Simulation summary

## Hf4InC2Sb, (11-20) film, around 8 Å in thickness, indices relative to the ordered structure's axes, outermost Sb exchanged for Bi
r2SCAN meta-GGA results
vacuum work function: 3.66 eV

## Rh3Cu4 (space group I4/mmm), (1 1 0)-oriented surface, 9.4 Å slab
r2SCAN meta-GGA results
vacuum work function: 4.94 eV

## La4InTe3 (space group I4/mmm), (1 0 0)-oriented surface, 16.0 Å slab
rMS-RPBEl results
vacuum work function: 2.90 eV

## Au4Cu4Sn (space group I4/m), (0 0 1)-oriented surface, 4.3 Å slab
r2SCAN meta-GGA results
remark: doubtful
vacuum work function: 4.84 eV

## Ti2NbCN2 (space group I4mm), (1 0 0)-oriented surface, 9.1 Å slab
BEEF-vdW results
vacuum work function: 3.59 eV

## Ti4Pd (space group I4/mmm), (1 0 1)-oriented surface, 9.1 Å slab
r2SCAN meta-GGA results
vacuum work function: 3.28 eV

## In2GaP2As (space group P-3m1), (10-10)-oriented surface, 9.9 Å slab
HSE06 hybrid DFT results
vacuum work function: 4.17 eV

## La2Rh2Au (space group P4/mbm), (1 0 0)-oriented surface, 7.4 Å slab
HSEsol+SOC results
vacuum work function: 2.56 eV

## WMoCrC3 (space group P3m1), (11-20)-oriented surface, 4.3 Å slab
HSEsol results
vacuum work function: 4.53 eV

## Fe2Co2Ni (space group R3m), (11-20)-oriented surface, 7.4 Å slab
AM05 results
vacuum work function: 3.70 eV

## MgY3Pd2CuAl2 (space group Amm2), (1 1 0)-oriented surface, 5.7 Å slab
r2SCAN meta-GGA results
vacuum work function: 3.25 eV

## Sc2Zr2N3 (space group C2/m), (0 0 1)-oriented surface, 5.4 Å slab
DFT (PBEsol) results
vacuum work function: 3.47 eV

## Ta2ReS5Se (space group Cm), sheet, thickness of 2 layers
rev-vdW-DF2 results
remark: doubtful
vacuum work function: 6.11 eV

## Y5InTe4, (001) film, about 9 Å thick (on the ordered crystal's own axes)
BEEF-vdW results
vacuum work function: 3.42 eV

## MgZrAl (space group P-62m), (10-10)-oriented surface, 6.8 Å slab
HSE06 hybrid DFT results
vacuum work function: 3.93 eV

## HfRhPtIn (space group I-4m2), (1 0 0)-oriented surface, 4.2 Å slab
HSEsol+SOC results
vacuum work function: 4.24 eV

## TiTe2 (space group R-3m), sheet, 1 ML
HSE06+D3(BJ) results
remark: doubtful
vacuum work function: 4.75 eV
experimental value: TiTe2 (1T-CdI2 type, P-3m1): work function = 5.5 eV ((001) face, very-low-energy electron diffraction)

## CaNiSi2 (space group Cmcm), (001) surface, 7.8 Å film
mBEEF results
vacuum work function: 4.19 eV

## BaRh2In (space group R-3m), (10-10)-oriented surface, 8.0 Å slab
DFT-LDA results
vacuum work function: 3.25 eV

## Co2PtNi2, (110) film, about 7 Å thick (on the ordered crystal's own axes), with Pd for the outermost Pt
HSE06 hybrid DFT results
remark: doubtful: the cells may be in different spin or electronic states, so their differences needn't come from the stated change
vacuum work function: 4.28 eV

## Sc6Ga2N (space group Fm-3m), (1 1 1)-oriented surface, 5.0 Å slab
HSE06 hybrid DFT results
vacuum work function: 4.05 eV

## AgCu7, (100) film, about 7 Å thick
r2SCAN meta-GGA results
vacuum work function: 4.47 eV

## Hf2Ti2Se7Te, neutral V_Se defect (site 7 of 7) in a sheet, 36-atom supercell
r2SCAN+SOC results
remark: doubtful
vacuum work function: 5.06 eV

## MgY4Zn2Al (space group R-3m), (10-10) surface, 5.9 Å film
HSEsol results
vacuum work function: 3.33 eV